Simulation summary

crystal, space group, theory, remark, result, observed
Ne (neon), "Fm-3m, no. 225", GGA-PBEsol, -, theoretical energy gap 11.99 eV, "Ne (Fm-3m): band gap 21.58 eV (at an unstated temperature, by optical transmission, on a film)"
MoIrSi, Pnma, LAK, doubtful: it includes the strain energy of another functional's geometry, formation energy -0.56 eV/atom, -